hexagonal La2O2S (uniaxial [0001] strain of +2.4%) was studied in MACE-MPA-0 (machine-learned potential), where its mean atomic volume equals 20.1 Å³ per atom. Measurements on unstrained La2O2S (P-3m1) find a volume of 19.70 Å³/atom (diffraction).

Ti5SiN8 [F-43m] (-1% (001) biaxial strain) was studied in GFN1-xTB (tight binding), where its mean atomic volume equals 9.1 Å³ per atom.

Within r2SCAN meta-GGA, ScCu3Se3 [R-3] (-1.5% (0001) biaxial strain) is found to have a calculated minimum direct band gap of 0.972 eV.

Within PBE+D3(BJ), MoCrO5S [Pm] is found to have a lowest Γ-point phonon frequency excluding acoustic modes (imaginary reported as negative) of 41.10 cm-1.

halite (NaCl) was studied in PBE+D3(BJ) (remark: without LO-TO splitting), where its ω_max(Γ) equals 178 cm-1. Measurements on NaCl (Fm-3m) find a highest zone-centre phonon of 164 cm⁻¹ (film, far-infrared transmission).

Within MACE-MPA-0 (machine-learned potential), FeRu [Pm-3m] is found to have a ΔEf of 0.15 eV/atom.

Ga6Se5S [Cm] was studied in r2SCAN+rVV10 (remark: doubtful), where its average electron effective mass equals 0.14 mₑ.

chalcopyrite LiInS2 was studied in r2SCAN meta-GGA, where its ΔEf equals -1.15 eV/atom.